DFT results

crystal & symmetry & case & method & volume [Å³ per atom] & measured \\
\hline
C$_{2}$PbSi & #115 & - & MACE-MPA-0 (machine-learned potential) & 14.5 & - \\
C$_{2}$N$_{3}$Nb$_{2}$W$_{3}$ & #6 & (010) in-plane biaxial strain of +3% & PET-OMat-S (machine-learned potential) & 11.3 & - \\
chalcopyrite CuGaS$_{2}$ & - & - & DFT-PBE & 19.1 & volume 18.75 Å³/atom (diffraction) \\
Be$_{2}$Hf$_{2}$AlSb (beryllium hafnium aluminum antimonide) & #187 & (0001) in-plane biaxial strain of -1.6% & PET-OMAD-S (machine-learned potential) & 15.9 & - \\
cubic perovskite BaNbO$_{3}$ & - & - & DFT-PBE & 14.1 & volume 13.18 Å³/atom (diffraction) \\
Sr$_{2}$PbMoO$_{6}$ (strontium lead molybdenum oxide) & #225 & - & PW91 & 16.0 & - \\
NaNbO$_{2}$ (sodium niobium oxide) & #187 & - & DFT-PBE & 11.7 & NaNbO2 (P63/mmc): volume 11.01 Å³/atom (diffraction) \\
WReO$_{6}$ (tungsten rhenium oxide) & #123 & external pressure of 8 GPa & DFT-PBEsol & 13.2 & - \\